DFT results

revPBE predicts that Ga2Al3Sb2As3 (space group R3m) has a computed VBM–CBM gap of 0.00 eV.
CHGNet 0.3.0+D3(BJ) (machine-learned potential) predicts that Sn$_{2}$TiS$_{2}$Se$_{4}$ (space group P3m1, trigonal) (uniaxially strained by -2% along [11$\bar{2}$0]) has a strain energy of 1.095 meV per atom and a σ (uniaxial, tension positive) of -0.752 GPa.
PET-OMat-S (machine-learned potential) predicts that PbCaLi (space group P$\bar{6}$m2, hexagonal) has a lowest Γ-point phonon frequency excluding acoustic modes (imaginary reported as negative) of 45.70 cm⁻¹.
PET-OMAD-S (machine-learned potential) gives BaSrHg10 (space group P6/mmm) a ΔE$_{f}$ of -0.29 eV/atom.
PET-OMat-S (machine-learned potential) predicts that Ti$_{4}$CN$_{3}$ (space group Pm$\bar{3}$m, cubic) has a volume of 9.7 Å³/atom.
PBE predicts that Ga$_{4}$InP$_{3}$As$_{2}$ (space group R3m, rhombohedral) has a volume of 23.1 Å³/atom.
LDA predicts that TiMnGa2 (space group Cmmm) (+0.75% biaxial strain in the (001) plane) has a net spin moment of 0.52 μB/atom.
PBE gives NiCoSi$_{4}$ (space group P4/mmm, tetragonal) (uniaxially strained by -1% along [001]) a DOS near E$_{F}$ (about ±0.2 eV) of 0.191 states/eV per atom, a strain energy of 0.459 meV per atom and a σ (uniaxial, tension positive) of -1.126 GPa.
PBE+D3(BJ) predicts that Zr2SeTe3 (space group P3m1) (+3% shear strain between [11-20] and [0001]) has a computed VBM–CBM gap of 0.00 eV.
HSE06@PBE predicts that a freestanding sheet of HSnPO$_{3}$ (uniaxially strained in-plane by +2.25%, normal to a shortest lattice vector) has an ionization potential (IP) of 6.89 eV.
SevenNet-l3i5 (machine-learned potential) gives wurtzite GaSb (uniaxially strained by -1.2% along [11$\bar{2}$0]) (remark: without LO-TO splitting) a highest Γ-point phonon frequency of 177 cm⁻¹. Experimentally, unstrained GaSb (zinc blende, F-43m) has a highest zone-centre phonon of 225.6 cm⁻¹ (Raman scattering).
SevenNet-l3i5 (machine-learned potential) predicts that AlZnAu (space group F$\bar{4}$3m, cubic) has a bulk modulus B of 85 GPa.
SevenNet-0 (machine-learned potential) predicts that In$_{3}$PSb$_{2}$ (space group I4/mmm, tetragonal) (uniaxially strained by +0.8% along [100]) has a volume of 26.7 Å³/atom.
HSE06@PBE predicts that Zn$_{2}$MgO$_{3}$ (space group Imm2, orthorhombic) (biaxially strained by +3% in the (001) plane) has a computed minimum direct band gap of 3.058 eV. Measurements on Zn2MgO3 (alloy, P63mc) find a band gap of 3.99 eV (film, optical transmission).
PBEsol gives Cd$_{4}$MgSe$_{5}$ (space group I$\bar{4}$m2, tetragonal) (uniaxially strained by -1% along [110]) a cell length a of 4.281 Å, a unit cell dimension c of 30.29 Å, a volumetric mass density of 5.198 g/cm^3, a mean NN distance of 2.616 Å, a shortest Cd–neighbor distance in the first coordination shell of 2.634 Å and a longest Cd–neighbour distance in the first coordination sphere of 2.637 Å.
PBE predicts that Zn$_{2}$CdMg$_{3}$Te$_{6}$ (space group Pm, monoclinic) has a volume of 33.1 Å³/atom.
rev-vdW-DF2 predicts that monoclinic Pt2SSeTe2 (space group Pm, monoclinic) (+2% biaxial strain in the (001) plane) has a cell length a of 5.078 Å, a b-axis length of 3.980 Å, a unit cell dimension c of 6.663 Å, a volumetric mass density of 9.329 g/cm^3, a mean NN distance of 2.570 Å and a shortest S–neighbor distance in the first coordination shell of 2.475 Å.
MACE-MPA-0 (machine-learned potential) predicts that Ge$_{5}$Si$_{9}$ (space group R3m, rhombohedral) (biaxially strained by +3% in the (10$\bar{1}$0) plane) has a volume of 22.3 Å³/atom.
WC predicts that Zn2Ge (space group Fm-3m) has a computed VBM–CBM gap of 0.00 eV.
PET-OMAD-S+D3(BJ) (machine-learned potential) gives ZrHfBa$_{2}$O$_{6}$ (space group Fm$\bar{3}$m, cubic) (uniaxially strained by -1.5% along [110]) a volume of 14.1 Å³/atom.
MACE-MPA-0 (machine-learned potential) predicts that Hf3NbC4 (space group R-3m) (remark: without LO-TO splitting) has a highest Γ-point phonon frequency of 695 cm⁻¹.
MACE-MPA-0 (machine-learned potential) predicts that Mn3Co6Ga2Si (space group P-3m1) (remark: without LO-TO splitting) has a highest Γ-point phonon frequency of 314 cm⁻¹.
PET-OMat-S (machine-learned potential) gives V$_{2}$TaN$_{3}$ (space group I4/mmm, tetragonal) a volume of 9.7 Å³/atom.
PBEsol gives Ti$_{3}$Zr$_{2}$Ba$_{2}$O$_{12}$ (space group R$\bar{3}$, rhombohedral) (uniaxially strained by +3% along [11$\bar{2}$0]) a strain energy of 6.645 meV per atom and a σ (uniaxial, tension positive) of 5.723 GPa.
PBE+D3(BJ) predicts that GaB$_{5}$N$_{3}$P$_{3}$ (space group Amm2, orthorhombic) (under an applied pressure of 1 GPa) has a computed VBM–CBM gap of 0.00 eV.
PBEsol predicts that Cr$_{3}$SiO$_{8}$ (space group Pmmm, orthorhombic) (uniaxially strained by +1.6% along [001]) has a net spin moment of 0.50 μB/atom.
PBEsol gives Ti$_{3}$Ba$_{4}$O$_{10}$ (space group Cmce, orthorhombic) (uniaxially strained by -2.25% along [010]) a computed VBM–CBM gap of 1.81 eV.
B3LYP predicts that TiSnPb$_{2}$O$_{6}$ (space group Imm2, orthorhombic) has a computed VBM–CBM gap of 4.43 eV.
GFN1-xTB (tight binding) gives GaP (space group F$\bar{4}$3m, cubic) (lattice parameters set to InP values) a Voigt–Reuss–Hill shear modulus of 28.15 GPa, a VRH-averaged elastic modulus E of 64.21 GPa, an elastic stiffness coefficient c$_{11}$ of 62.91 GPa, an elastic stiffness coefficient c$_{12}$ of 13.17 GPa, an elastic stiffness coefficient c$_{44}$ of 30.59 GPa and a polycrystalline Poisson's ratio ν (Hill average) of 0.140. As measured, unstrained GaP (zincblende, F-43m) has a shear modulus of 58 GPa (isotropic polycrystal average), a Young's modulus of 142.9 GPa (isotropic polycrystal average) and a Poisson's ratio of 0.307.
PBE predicts that orthorhombic B2 Cr2 Tm1 (space group Cmcm, orthorhombic) has a cell length a of 3.065 Å, a b-axis length of 12.35 Å and a unit cell dimension c of 12.84 Å.
PBE gives Al3AsSb2 (space group P3m1) (-1.5% biaxial strain in the (11-20) plane) a lowest Γ-point phonon frequency excluding acoustic modes (imaginary reported as negative) of 44.62 cm⁻¹.
HSE06@PBE gives WK$_{2}$O$_{4}$ (space group Fd$\bar{3}$m, cubic) a computed minimum direct band gap of 6.460 eV.